La4AuZn2Al (C2/m, No. 12)
functional: r2SCAN meta-GGA
mass density: 7.020 g/cm3
average nearest-neighbor distance: 3.208 Å
lattice constant a: 9.226 Å
unit-cell edge length b: 16.07 Å
cell parameter along the c axis: 9.217 Å
β angle of the conventional unit cell: 109.0 degrees

ordered ZrTe1.5Se0.5 (Cm, No. 8)
functional: HSE06 hybrid DFT
D(E) averaged from about 0.4 eV below to about 0.4 eV above E_F: 0.209 states/eV per atom
mixing energy relative to ZrTe2 and ZrSe2 in the C2/m structure: -8.723 meV/atom

ordered In0.4Ga0.6N (I-4m2, No. 119), neutral interstitial Cu (Cu(i)), 50-atom supercell, elemental reference states
functional: r2SCAN meta-GGA
formation energy E_f: 3.81 eV

Zr3ON (R3c, No. 161)
functional: WC
D(E) averaged from about 0.4 eV below to about 0.4 eV above E_F: 0.453 states/eV per atom

InGa2P3 (C2, No. 5), neutral In on the Ga site (In(Ga)) (site 2 of 2), 36-atom supercell, elemental reference states
functional: r2SCAN meta-GGA
formation energy E_f: 0.40 eV

ScNb2O6 (P21/c), (001) surface, 11.3 Å film
functional: DFT (PBEsol)
CBM depth below vacuum: 4.40 eV

NiO (R-3m, No. 166)
functional: DFT-LDA
max. atomic spin moment m_s: 1.227 μB
observed: ordered moment 1.94 μB (for Ni, 2 K, neutron powder diffraction)

LiMnF4 (010) (P21/c, No. 14), 7.0 Å slab
functional: r2SCAN meta-GGA
net magnetization: 0.67 μ_B/atom

Y3Rh4In7 (P-1), neutral Rh vacancy (9-fold site), 28-atom cell
functional: optB88-vdW
D(E) averaged from about 0.4 eV below to about 0.4 eV above E_F: 0.555 states/eV per atom

MnCo3 (R-3m, No. 166)
functional: HSE06 hybrid DFT
calculated E_g: 0.00 eV

Cr3CoTe8 (C2/m, No. 12)
functional: rVV10
lowest zone-centre optic mode frequency (negative when imaginary): 39.37 cm^-1

In3GaAl4Sb7As (Pm, No. 6)
functional: HSE06 hybrid DFT
average distance d_avg from Sb to the 4 nearest atoms: 2.724 Å
average distance d_avg from As to the 4 nearest atoms: 2.585 Å

SnGeIn4Se8 (R3m), neutral Se vacancy (next to 4 In), 28-atom cell, from the pure elements
functional: PET-OMAD-S (machine-learned potential)
formation energy E_f: 1.61 eV

Nb4SiC2 (Cmcm, No. 63), neutral vacancy on the Nb sublattice (V(Nb)) (16-fold site), 42-site supercell
functional: mBEEF
D(E) averaged from about 0.4 eV below to about 0.4 eV above E_F: 0.383 states/eV per atom

CeGaO3 (001) (Pnma, No. 62), 8.1 Å slab
functional: DFT (PBEsol)
D(E) averaged from about 0.2 eV below to about 0.2 eV above E_F: 1.473 states/eV per atom
spin polarisation of the electronic states near the Fermi level: 87.05 %
max. atomic spin moment m_s: 0.551 μB

Ga2SeTe2 (Cc, No. 9)
functional: DFT (PBEsol)
formation energy: -0.36 eV per atom

Sr2CdO3 (10-10) (P-3m1, No. 164), 6.1 Å slab
functional: r²SCAN+rVV10
remark: doubtful: the cells may differ in a second way, such as a distortion that only some of them made, so their differences needn't come from the stated change
IP: 4.53 eV

antiperovskite La3InN (Pm-3m)
functional: DFT (PBEsol)
D(E) averaged from about 0.4 eV below to about 0.4 eV above E_F: 0.564 states/eV per atom

HfTiTaPd (110) (P4mm, No. 99), 6.8 Å slab
functional: r²SCAN+SOC
remark: doubtful: it includes the strain energy of another functional's geometry
specific surface energy: 2.18 J/m2

AgCuIn4 (Cccm, No. 66), neutral native Cu interstitial (Cu(i)), 36-site supercell
functional: DFT (PBEsol)
D(E) averaged from about 0.4 eV below to about 0.4 eV above E_F: 0.341 states/eV per atom

BaRhCuSn2 (F222)
functional: DFT (PBEsol)
remark: doubtful: it relaxed to a cell whose proportions differ from the given one's by over 8%
average volume per atom: 23.6 A^3/atom

SrScSb (P4/nmm), neutral Sr interstitial, 24-atom cell
functional: optB88-vdW
D(E) averaged from about 0.4 eV below to about 0.4 eV above E_F: 1.084 states/eV per atom

VNbO4 (Cmm2), (010) surface, 10.0 Å film
functional: HSE06 hybrid DFT
remark: doubtful: it includes the strain energy of another functional's geometry
specific surface energy: 0.51 J/m2

Nb2CuCS2 (11-20) (P3m1, No. 156), 10.0 Å slab
functional: vdW-DF3-opt1
D(E) averaged from about 0.2 eV below to about 0.2 eV above E_F: 0.383 states/eV per atom

AgCu4Sn (F-43m, No. 216), neutral Ag on the Cu site (Ag(Cu)), 24-site supercell
functional: MS-PBEl
D(E) averaged from about 0.4 eV below to about 0.4 eV above E_F: 0.361 states/eV per atom

GaAl4B3P8 (Cm, No. 8), neutral vacancy on the P sublattice (V(P)) (site 5 of 6), 32-site supercell
functional: DFT-LDA
remark: doubtful
net spin magnetization integrated over the cell: 0.173 μB
max. atomic spin moment m_s: 0.090 μB

Ca2SnGeTe4 (P2/m, No. 10), neutral vacancy on the Ca sublattice (V(Ca)) (site 2 of 2), 32-atom supercell, elemental reference states
functional: HSE06 hybrid DFT
remark: doubtful: it includes the strain energy of another functional's geometry
formation energy E_f: 4.40 eV

Ag8In3 (100) (C2/m, No. 12), 9.0 Å slab
functional: r2SCAN meta-GGA
remark: doubtful
D(E) averaged from about 0.2 eV below to about 0.2 eV above E_F: 0.406 states/eV per atom

TiVMn2S8 (P-1, No. 2)
functional: BEEF-vdW
net magnetization: 0.58 μ_B/atom

ordered ZnS0.125Se0.875 (P3m1, No. 156), Cl replacing Se (Cl(Se)) (site 3 of 7), 1 out of 21
functional: r2SCAN meta-GGA
calculated widest gap in the density of states around E_F: 1.682 eV
calculated ε(lowest unoccupied) − ε(highest occupied): 0.000 eV

ordered Ge0.5Si2.5C (11-20) (P3m1, No. 156), 5.0 Å slab
functional: mBEEF
workfunction: 5.44 eV

Ra2YOsO6 (Fm-3m), N substituting for O, 1 in 18
functional: r2SCAN meta-GGA
remark: not the ground state
lattice constant a: 8.467 Å
avg. dopant–NN distance: 1.735 Å
relative change in volume per atom: 0.206 %